CsCl-type LaTl (Pm-3m): theory against experiment

Volume
- experiment: 30.49 Å³/atom (diffraction)
- calculated, PET-OMAD-S (machine-learned potential): 29.79 Å³/atom
- calculated, DFT (LDA): 29.09 Å³/atom
- calculated, DFT (PBEsol): 30.09 Å³/atom
- calculated, PET-OMat-S (machine-learned potential): 31.75 Å³/atom
- calculated, r²SCAN+rVV10: 30.84 Å³/atom
- calculated, vdW-DF: 33.66 Å³/atom
- calculated, DFT (PBE): 31.86 Å³/atom
- calculated, DFT (r2SCAN): 31.46 Å³/atom

Lattice constant a
- experiment: 3.92 Å (B2)
- experiment: 3.936 Å (B2)
- experiment: 3.91 Å (CsCl type)
- experiment: 3.922 Å (CsCl type, 298 K)
- calculated, DFT (r2SCAN): 3.978 Å
- calculated, DFT (PBEsol): 3.919 Å